DFT results

GaP (space group F-43m), on the lattice of InP by HSE06 hybrid DFT => calculated bandgap energy 0.5 eV; vs measured: unstrained GaP (cubic, F-43m): band gap = 2.26 eV (300 K)
La2ScAlO6 (space group P4/mmm), at 3 GPa by DFT (PBEsol) => calculated bandgap energy 2.8 eV
Na4Ag4Se2TeS (space group I4mm, no. 107) by HSE06@PBE => calculated bandgap energy 1.1 eV
SnWO5 (space group Pm), +2.25% biaxial strain in the (010) plane by PBE0@PBE => calculated bandgap energy 3.5 eV
B2CS (space group R3m), +2.4% biaxial strain in the (11-20) plane by PBE0@PBE => calculated bandgap energy 2.5 eV
ordered Sc0.5Al0.5N (space group P3m1, no. 156), on the lattice of GaAlN2 by DFT (PBE) => calculated bandgap energy 3.0 eV
MgCd2ZnTe4 (space group Cm, no. 8), +1.5% shear strain between [100] and [010] by HSE06@PBE => calculated bandgap energy 1.8 eV
HfSnS2Se2, 2D slab, -0.8% biaxial strain in its plane by vdW-DF-C09 => calculated bandgap energy 0.0 eV
Zr2As3PS12 (space group Pm, no. 6), +2.25% shear strain between [001] and [010] by r2SCAN+D3(BJ) => calculated bandgap energy 1.5 eV
ordered In0.75Al0.25N (space group P3m1, no. 156) by GW (G₀W₀@PBEsol) => calculated bandgap energy 0.8 eV
ordered MoS1.25Se0.75 (space group Pm, no. 6) by GW (G₀W₀@PBE) => calculated bandgap energy 1.1 eV
Ruddlesden–Popper Sr4V3O10 by DFT-LDA => calculated bandgap energy 0.0 eV
gamma-Ge3N4 (space group Fd-3m), +1% uniaxial strain along [110] by HSE06 hybrid DFT => calculated bandgap energy 3.0 eV
Li2MgPb (space group P63/mmc, no. 194) by DFT-LDA => calculated bandgap energy 0.0 eV
Al (space group Fm-3m), +1% biaxial strain in the (001) plane by WC => calculated bandgap energy 0.0 eV; vs measured: unstrained Al (Fm-3m): band gap = 0 eV (a metal, no gap)
cubic barium fluoride (space group Fm-3m, no. 225) by WC => calculated bandgap energy 6.7 eV; vs measured: band gap = 10.6 eV
ordered Ge0.8Si0.2 (space group C2/m, no. 12), -0.8% biaxial strain in the (100) plane by revPBE => calculated bandgap energy 0.4 eV; vs measured: unstrained Ge0.8Si0.2 (alloy, Fd-3m): band gap = 0.86 eV (single crystal)
rosiaite-type strontium metaantimonate by DFT (PBE) => calculated bandgap energy 3.0 eV; vs measured: band gap = 5.0 eV (powder, optical)
RbVCl3 (space group P63/mmc, no. 194), +1.5% biaxial strain in the (0001) plane by DFT (PBE) => calculated bandgap energy 0.4 eV
GeSnO3 (space group Amm2, no. 38) by MS2 => calculated bandgap energy 1.3 eV
CaMgNH (space group I41md, no. 109) by DFT (PBE) => calculated bandgap energy 1.6 eV
CdZnBr4, sheet, on the lattice of CdZnCl4 by GLLB-SC => calculated bandgap energy 5.2 eV
ordered In0.5Ga0.5Te (space group I4/mcm, no. 140) by HSE03 => calculated bandgap energy 0.0 eV
zincblende silicon carbide by GW (G₀W₀@PBE) => calculated bandgap energy 2.1 eV; vs measured: band gap = 2.2 eV (3C, bulk)